Calculated properties

At the B1WC level, SnCdP₂ chalcopyrite shows a calculated widest gap in the density of states around E_F of 1.088 eV and a calculated highest occupied to lowest unoccupied eigenvalue gap of 1.088 eV. In the lab, it shows a band gap of 1.17 eV.
According to BEEF-vdW, Hf substituting for Sr (Hf_Sr) in tetragonal MoSrO₄ (1/4 substitution) has a calculated widest gap in the density of states around E_F of 2.698 eV and a calculated highest occupied to lowest unoccupied eigenvalue gap of 0.137 eV.
According to Hartree-Fock, B₄C (Cm) has a calculated widest gap in the density of states around E_F of 9.782 eV and a calculated highest occupied to lowest unoccupied eigenvalue gap of 9.782 eV. Experiment gives B4C (R-3m) a band gap of 2.09 eV (optical measurements).
According to DFT (PBEsol), the neutral O vacancy (V_O) in TaSr₃LiO₆ (R3̄c) (44-site supercell) has a calculated widest gap in the density of states around E_F of 2.996 eV and a calculated highest occupied to lowest unoccupied eigenvalue gap of 0.668 eV.
According to hybrid DFT (HSE06), Zr6Si2O15F (Cm) (far pair) (remark: doubtful: the cells may differ in a second way, such as a distortion that only some of them made, so their differences needn't come from the stated change) has a calculated widest gap in the density of states around E_F of 4.220 eV and a calculated highest occupied to lowest unoccupied eigenvalue gap of 1.034 eV.
At the HSE12s level, Gd₆AsO₈ (Cm) (distant dopant pair) shows a calculated widest gap in the density of states around E_F of 2.619 eV, a calculated highest occupied to lowest unoccupied eigenvalue gap of 2.619 eV, a total magnetic moment per cell of 84 μ_B and a largest single-site spin moment (m_max) of 6.954 μ_B.
At the hybrid DFT (HSE06) level, Zn₂IrTa (I4̄m2) shows a calculated widest gap in the density of states around E_F of 0.453 eV and a calculated highest occupied to lowest unoccupied eigenvalue gap of 0.453 eV.
At the hybrid DFT (HSE06) level, Ga substituting for Pb (Ga_Pb) in PbMgS₂ (R3̄m) (1/16 substitution) shows a calculated widest gap in the density of states around E_F of 1.171 eV and a calculated highest occupied to lowest unoccupied eigenvalue gap of 0.000 eV.